Computed values

| Compound | Space group | expt. | Theory | Remark | Result |
|---|---|---|---|---|---|
| marcasite-type OsSb2 | - | volume = 21.26 Å³/atom (diffraction) | OFR2 | - | volume 21.4 Å³/atom |
| layered perovskite Nd2Ti2O7 | - | - | BLYP | of the electrons alone, at long wavelengths | refractive index 2.29; birefringence 0.136 |
| NaBa2Cu3S5 | C2/m, no. 12 | - | HSE06+D3 | - | theoretical least direct gap 2.07 eV |
| Tl2Hg3Te4 | C2/c, no. 15 | - | optB86b-vdW | - | lattice constant a 12.716 Å; lattice constant b 7.501 Å; lattice constant c 13.750 Å; cell angle β 117.68 degrees |
| Sr5Nb4O15 | P-3c1, no. 165 | - | RPBE | - | formation energy -2.76 eV/atom |
| SrGa2S4 | Fddd, no. 70 | a = 12.222, b = 20.501, c = 20.843 Å (orthorhombic layered, single crystal, 293 K, Fddd setting, single-crystal XRD, on the paper's own axes) | optB88-vdW | - | lattice constant a 12.328 Å; lattice constant b 20.629 Å; lattice constant c 20.897 Å |
| ScAg2 | I4/mmm, no. 139 | - | vdW-DF2 | - | formation energy -0.30 eV/atom |
| Pb7O4(BO3)Br3 | C2/c | - | vdW-DF3-opt2 | - | formation energy -1.40 eV/atom |
| monoclinic NiWO4 | - | volume = 10.65 Å³/atom (diffraction) | DFT-r2SCAN | - | volume 10.6 Å³/atom |
| CoP3 skutterudite | - | volume = 14.33 Å³/atom (diffraction) | vdW-DF-cx | - | volume 14.1 Å³/atom |
| Cu3Au-type ScPt3 | - | a = 3.954 Å (diffraction) | PBE0 | - | lattice constant a 3.971 Å |
| mullite-type BiMn2O5 | - | a = 7.53, b = 8.528, c = 5.754 Å (orthorhombic Pbam, phase P1 (magnetic ground state), 10 K, synchrotron powder XRD, on the paper's own axes) | BEEF-vdW | - | lattice constant a 7.672 Å; lattice constant b 8.653 Å; lattice constant c 5.807 Å |
| spinel CdFe2O4 | Fd-3m | - | RPBE | in its own antiferromagnetic order | net magnetic moment 0.00 μB/atom |
| Heusler Rh2MnSn | Fm-3m | volume = 15.27 Å³/atom (diffraction) | rev-vdW-DF2 | - | volume 15.2 Å³/atom |
| GaF3 | R-3c | formation enthalpy = -1163 kJ/mol (298 K) | BLYP | - | formation energy -2.62 eV/atom |
| Sr2SnSe5 | P2_12_12, no. 18 | volume = 26.77 Å³/atom (293 K, diffraction) | rVV10 | - | volume 28.1 Å³/atom |